DFT results

r2SCAN gives Cu5LuS4 (space group C2/c) a volume per atom of 16 Å³/atom.

r2SCAN gives HfCdCu2Te4 (space group P-42m) a volume per atom of 30 Å³/atom.

r2SCAN gives rock-salt YbO a mass density of 11.56 g/cm3, an E_coh per atom of 5.61 eV/atom and a DOS(E_F) of 0.509 per eV per atom.

r2SCAN+rVV10 gives Ba2Mn4SbP3 (space group P4mm) a mass density of 5.24 g/cm3, a decomposition energy (negative if stable) of 20 meV/atom and an E_coh per atom of 4.13 eV/atom.

r2SCAN+rVV10 predicts that K2PtAs2 (space group Cmcm) has a formation energy per atom of -0.4 eV/atom.

PBE predicts that spinel WNa2O4 has a mass density of 4.95 g/cm3 and an E_coh per atom of 5.47 eV/atom.

PBEsol+DMFT at 600 K gives VCrSr2O6 (space group Fm-3m) (double counting: following, kelvin: 600) a share of the density of states projected onto magnetic ions at the poorer edge of that gap of 7 %.

r2SCAN gives TaTi2B6 (space group R-3m) a total magnetic moment per atom of 0.0 μB/atom.

r2SCAN predicts that Co2MnC (space group Cmcm) has a mass density of 7.28 g/cm3, an E_coh per atom of 4.85 eV/atom and a DOS(E_F) of 0.43 per eV per atom.

r2SCAN predicts that CoUSi (space group Pnma) has a formation energy per atom of -0.5 eV/atom.

PBE predicts that Ba2PdO2Br2 (space group I4/mmm) has a volume per atom of 24 Å³/atom.

PBEsol predicts that cubic TaSrO3 has a total magnetic moment per atom of 0.0 μB/atom.

r2SCAN+U predicts that CoZnSi2O6 (space group R3) has a total magnetic moment per atom of 0.0 μB/atom.

r2SCAN predicts that Rh2Gd (space group Fd-3m) has a mass density of 11.33 g/cm3, a decomposition energy (negative if stable) of -105 meV/atom, an E_coh per atom of 5.70 eV/atom and a DOS(E_F) of 0.48 per eV per atom.

r2SCAN+rVV10 gives CrCsF3 (space group Cc) a formation energy per atom of -2.9 eV/atom.

PBE predicts that BiAgCs2Cl6 double perovskite has a volume per atom of 33 Å³/atom. Experimentally, BiAgCs2Cl6 (Fm-3m) has a volume of 31.43 Å³/atom (293 K, diffraction).

r2SCAN predicts that YLaS3 (space group Cmcm) has a total magnetic moment per atom of 0.0 μB/atom.

r2SCAN+rVV10 gives Zn2CuCsSe3 (space group P4_2/mmc) a mass density of 5.51 g/cm3, a decomposition energy (negative if stable) of 58 meV/atom and an E_coh per atom of 3.15 eV/atom.

PBE gives Fe2Sr3O5Cl2 (space group I4/mmm) a formation energy per atom of -2.1 eV/atom.

r2SCAN predicts that Cs2BaEuCl6 (space group Fm-3m) has a maximum magnetic moment on an individual atom of 6.85 μB, a saturation magnetisation μ_0M_s of 0.21 T and an energy gain of the FM state over the most stable alternative spin configuration of 0.0 meV per magnetic atom.

PBEsol+DMFT at 600 K, paramagnetic gives V2OCl2 (space group Fddd) (double counting: following, kelvin: 600) a paramagnetic DMFT band gap of 2.1 eV, a largest long-lived local moment along one axis in paramagnetic DMFT of 2.9 μB and a maximum instantaneous local moment along a single axis (DMFT) of 2.99 μB.

r2SCANh predicts that MgH(BH4) (space group P3m1) has a formation energy per atom of -0.2 eV/atom.

PBE predicts that PtTe2 (space group P-3m1) has a mass density of 9.58 g/cm3, a decomposition energy (negative if stable) of -75 meV/atom, an E_coh per atom of 3.85 eV/atom and a DOS(E_F) of 0.44 per eV per atom. Measurements on PtTe2 (P-3m1) find a density of 10.16 g/cm³ (moncheite).

HSE06+D3 gives CO2BrCl (space group P2_1) a calculated E_g (direct) of 4.09 eV and a mass density of 2.33 g/cm3.

r2SCAN gives Ti8Zr (space group P6/mmm) a mass density of 4.92 g/cm3, a decomposition energy (negative if stable) of 19 meV/atom, an E_coh per atom of 4.78 eV/atom and a DOS(E_F) of 0.78 per eV per atom.

r2SCAN gives Ga2BaO4 (space group P6_322) a formation energy per atom of -2.4 eV/atom.

PBEsol predicts that Fe3PtN (space group Pm-3m) has a mass density of 11.42 g/cm3 and a DOS(E_F) of 0.80 per eV per atom.

r2SCAN+rVV10 predicts that ordered CoTe0.5Se0.5 (space group P4mm) has a formation energy per atom of -0.1 eV/atom.

r2SCAN+D3 predicts that Al2BaSi2 (space group Pnma) has a volume per atom of 23 Å³/atom. As measured, Al2BaSi2 (Pnma) has a volume of 23.12 Å³/atom (10 K, diffraction).

r2SCAN predicts that Ni3PtN (space group Pm-3m) has a rigidity modulus of 81 GPa and an elastic modulus of 218 GPa.

r2SCAN gives Rb2LiEuCl6 (space group Fm-3m) a volume per atom of 28 Å³/atom.

r2SCAN predicts that SnHgCs2 (space group P1) has a mass density of 5.03 g/cm3, a decomposition energy (negative if stable) of 32 meV/atom and an E_coh per atom of 1.59 eV/atom.